We ran DFT (r2SCAN) on a (110)-oriented AgNiAl surface [No. 107] (slab thickness = 8.5 Å) and found that its density of states within about 0.2 eV of the Fermi energy is 0.435 states/eV per atom. When a (11-20)-oriented MgZr surface [No. 166] (slab thickness = 9.1 Å) is calculated with DFT-LDA (remark: doubtful: it includes the strain energy of another functional's geometry), the γ_surf is 1.48 J/m2. We ran DFT (PBE) on a (110)-oriented titanium nitride surface (slab thickness = 13.4 Å) and found that its density of states within about 0.2 eV of the Fermi energy is 0.413 states/eV per atom. When substitutional P on the Si site (P_{Si}) in Si4GeC3 [No. 215] (25% P doping) is calculated with GFN1-xTB (tight binding), the density of states within about 0.4 eV of the Fermi energy is 0.171 states/eV per atom. When a free-standing 2D crystal of BiSb3Te6 [No. 6] (2L) is calculated with DFT-LDA, the theoretical band-gap energy is 0.41 eV. Measurements on bulk BiSb3Te6 (alloy, R-3m) find a band gap of 0.17 eV (FTIR absorption edge). We ran DFT (PBEsol) on a thin (111)-oriented layer of calcium fluoride (~9 Å thick) and found that its CBM depth below vacuum is 1.30 eV. When substitutional Zr on the Ti site (Zr_{Ti}) in HfTiCO [No. 160] (1 in every 7 substituted) is calculated with DFT (PBE) (remark: doubtful: it includes the strain energy of another functional's geometry), the substitution energy is -0.03 eV. When a (001)-oriented silicon surface (hydrogen-terminated film, 8.2 Å thick) is calculated with DFT (r2SCAN), the CBM depth below vacuum is 3.59 eV. We ran DFT (PBE) on TiMoC [P3m1] and found that its density of states within about 0.4 eV of the Fermi energy is 0.594 states/eV per atom. When neutral Zn on the Te site (Zn_{Te}) (site 3 of 3) in ordered ZnS0.4Te0.6 [No. 8] (30 atoms per supercell, pure elements as reference) is calculated with DFT (PBE) (remark: doubtful: it includes the strain energy of another functional's geometry), the energy of formation is 2.88 eV. When a (010)-oriented AlGa2B3N6 surface [No. 8] (slab thickness = 4.3 Å) is calculated with DFT (r2SCAN), the average nearest-neighbor distance ⟨dNN⟩ is 1.579 Å, the distance between the top and bottom atomic planes of the slab is 3.061 Å and the smallest interatomic separation is 1.441 Å. We ran DFT (PBEsol) on ordered ZnS0.6Se0.4 [No. 5] and found that its formation energy is -0.76 eV/atom. We ran DFT (PBE) on the (10-10) surface of Mg5Ge [R32] (7.8 Å film) and found that its γ_surf is 0.55 J/m2. We ran DFT-LDA on a (11-20)-oriented NiAs-type titanium arsenide surface (slab thickness = 5.4 Å) and found that its workfunction is 4.32 eV. We ran DFT (PBEsol) on the (110) surface of HfTiGe2Si2 [F222] (4.3 Å film) (remark: doubtful) and found that its workfunction is 3.79 eV. We ran DFT (r2SCAN) on the (10-10) surface of α-AgGaO2 [R-3m] (5.2 Å film) (remark: doubtful) and found that its workfunction is 5.41 eV. We ran DFT (PBEsol) on a (010)-oriented TaW surface [No. 35] (slab thickness = 6.9 Å) and found that its workfunction is 4.92 eV. When a neutral Zn-site vacancy (V_{Zn}) (site 4 of 6) in Zn6S4SeTe [No. 156] (36-site supercell) is calculated with DFT (PBEsol), the average outward movement of the atoms coordinating the defect site is -0.257 Å and the largest atomic shift in the host crystal is 0.302 Å. We ran DFT (PBEsol) on Sr2HfTiO6 [No. 87] and found that its volumetric mass density is 6.551 g/cm³, its average nearest-neighbor distance ⟨dNN⟩ is 2.098 Å, its a-axis length is 5.601 Å, its unit cell dimension c is 8.042 Å, its mean interatomic distance between titanium and its 6 nearest neighbouring atoms is 1.961 Å and its mean interatomic distance between hafnium and its 6 nearest neighbouring atoms is 2.058 Å. When In3Ga2P3SbAs [Pm] is calculated with rSCAN (remark: doubtful: it includes the strain energy of another functional's geometry), the formation energy is -0.31 eV/atom. We ran DFT-LDA on a neutral Al-site vacancy (V_{Al}) in GaAlO3 [No. 161] (40-site supercell) and found that its net magnetic moment of the simulation cell (spin only) is 3 Bohr magnetons and its largest local spin magnetic moment μ_spin is 0.241 Bohr magnetons. When Sn2GeN4 [P21/m] is calculated with DFT (PBEsol), the V/N is 15.2 Å^3/atom. When ScInN2 [R-3m] is calculated with PET-OMat-S (machine-learned potential), the V/N is 12.3 Å^3/atom. When a (11-20)-oriented PbSiGe2 surface [No. 160] (slab thickness = 4.2 Å) is calculated with DFT (PBE), the theoretical band-gap energy is 0.39 eV.